Simulation summary

Mn2C (space group Pnnm), (011) surface | r2SCAN | work function 3.56 eV
Ga2Nb3 (space group P4/mbm) | r2SCAN | density 8.30 g/cm³ | energy above competing phases -34 meV/atom | cohesive energy 5.44 eV/atom | states at Fermi level 0.37 per eV per atom
TiSiOF6 (space group P-1) | r2SCAN+rVV10 | energy of formation -3.47 eV/atom
In2Sn3Si2 (space group P1) | r2SCAN | density 5.28 g/cm³ | energy above competing phases 64 meV/atom | cohesive energy 3.35 eV/atom | states at Fermi level 0.21 per eV per atom
N2SrTh (space group R-3m) | r2SCAN | net moment 0.00 μB/atom
Au2MoO6Pt (space group P2/c) | r2SCAN | calculated least direct gap 1.36 eV
GaMn2Na2Te5 (space group C2), (110) face | r2SCAN | surface energy 0.28 J/m2
MoO4Ta (space group P-42_1m) | r2SCAN+U | density 7.86 g/cm³ | energy above competing phases -59 meV/atom
F4FeLi2 (space group P4/mmm) | r2SCAN+U | volume 16.9 Å³/atom
O7Ru2W (space group P-1) | r2SCAN+rVV10 | energy of formation -1.61 eV/atom
F3Pb2 (space group P-3) | r2SCAN+rVV10 | volume 18.8 Å³/atom
Al2InO6Ti (space group P-1) | r2SCAN+U | volume 11.5 Å³/atom
NiCr2GeO6 (space group Pnma) | r2SCAN+U | shear modulus 80 GPa | Young's modulus 206 GPa
C3Hf2V2 (space group C2/m), (31-1) face | r2SCAN | surface energy 2.12 J/m2
K3P11 (space group Pbcn) | r2SCAN+rVV10 | volume 26.5 Å³/atom; vs observed: volume 26.83 Å³/atom (diffraction)
Li6O4 (space group P2/m) | r2SCAN | volume 8.3 Å³/atom